LiSbSe2 (Pmmn) | r2SCAN | D_calc: 5.092 g/cm^3 | avg. NN distance rNN: 2.749 angstrom
BrCl2Li3 (P-6m2) | revPBE+D3(BJ) | lowest zone-center optical phonon frequency (negative if imaginary): 55.04 1/cm
BiSe2 (bismuth selenide) (P63/mmc) | vdW-DF-cx (remark: doubtful: it includes the strain energy of another functional's geometry) | energy per atom referenced to the C2/m structure: 244.0 meV/atom
B20 RuSi | PBEsol (remark: doubtful: the gap is so narrow that the bands may be inverted) | effective mass of electrons: 0.93 m₀
O4SSn, atomically thin sheet, strained +1% along both in-plane axes | PET-OMat-S+D3(BJ) (machine-learned potential) | ΔE vs. the undeformed cell: 0.277 meV/atom | avg. in-plane σ2D (tension > 0): 0.130 N/m
ferroelectric LiNbO3 (R3c) | SCAN | calculated VBM–CBM gap: 3.77 eV; vs expt.: optical gap 3.78 eV (single crystal, indirect, non-reduced crystal, optical absorption)
Si7Ge (P-43m), +2.4% biaxial strain in the (001) plane, other dimensions held | PET-MAD-S 1.6 (machine-learned potential) | ΔE vs. the undeformed cell: 13.78 meV/atom | average of the two in-plane principal stresses (tension taken as positive): 4.270 GPa
AuHfSeTe (R3m), pressurized to 8 GPa | PBEsol | volume per atom: 20.4 Å³ per atom
TaN (P63/mmc) | PBE | D_calc: 15.04 g/cm^3 | avg. NN distance rNN: 2.219 angstrom | lattice parameter a: 2.969 angstrom | unit cell dimension c: 5.637 angstrom | ⟨d⟩ from the Ta site to its 6 NNs: 2.219 angstrom; vs expt.: a = 3.048, c = 4.918 Å (diffraction); TaN (ε, hexagonal, P-62m): density 13800 kg/m³
Al2TaNbO8 (Pnc2), -0.75% biaxial strain in the (100) plane | r2SCAN (remark: doubtful) | mh* (harmonic average over directions): 1.500 m₀
SnZrGe2Se8 (Pmm2) | PBE+D3(BJ) | volume per atom: 24.0 Å³ per atom
CdMgSSe (Pmm2) | LAK | volume per atom: 26.4 Å³ per atom
PtGe (I-4m2) | PBE | E_form: -0.07 eV/atom; vs expt.: PtGe (Pnma): formation enthalpy -0.47 eV per atom (by direct synthesis calorimetry)
LiCdSn intermetallic (P63/mmc) | PBE | average DOS within approximately ±0.2 eV of the Fermi level: 0.393 states/eV per atom
TaFe4Ni5Al2 (P4/mmm) | PBE | largest on-site spin moment: 2.080 μ_B
BaF2 (Fm-3m), on the lattice of SrF2 | HSE06 | calculated smallest direct gap: 9.584 eV; vs expt.: unstrained BaF2 (fluorite, Fm-3m): smallest direct gap 11.0 eV (single crystal, Γ15-Γ1 interband transition, above exciton peak, reflection spectra)